{"compound": "KLiNb2O6", "space_group": "R3", "system": "-1% biaxial strain in the (0001) plane", "method": "GGA-PBE", "remark": "doubtful", "hole mass (harmonic mean over directions) [m_e]": 3.323}
{"compound": "BeSO4 (anhydrous beryllium sulfate)", "space_group": "I-4", "system": "at p = 8 GPa", "method": "GGA-PBE", "theoretical band gap [eV]": 7.33}
{"compound": "ScAs (scandium monoarsenide)", "space_group": "P6_3/mmc", "system": "wurtzite starting geometry", "measured": "ScAs (Fm-3m): volume 20.39 Å³/atom (diffraction)", "method": "MACE-MPA-0 (machine-learned potential)", "volume [Å³/atom]": 25.8}
{"compound": "BeZn3Te4", "space_group": "R3m", "method": "r²SCAN", "electron effective mass [m_e]": 0.14}
{"compound": "Ge3Hf3N8", "space_group": "P-6", "method": "GGA-PBE", "volume [Å³/atom]": 14.9}
{"compound": "HfZrN2", "space_group": "Pmma", "method": "LDA", "remark": "doubtful: it includes the strain energy of another functional's geometry", "energy relative to the P-6m2 order [meV/atom]": 3.263}
{"compound": "TaWCo6", "space_group": "P4/mmm", "method": "EAM (force field)", "lowest optical phonon at the zone centre (negative if imaginary) [cm⁻¹]": 115.1}
{"compound": "Na2HgO2", "space_group": "I4/mmm", "system": "(001)-plane biaxial strain: +2.4%", "method": "GLLB-SC", "theoretical smallest direct gap [eV]": 4.098}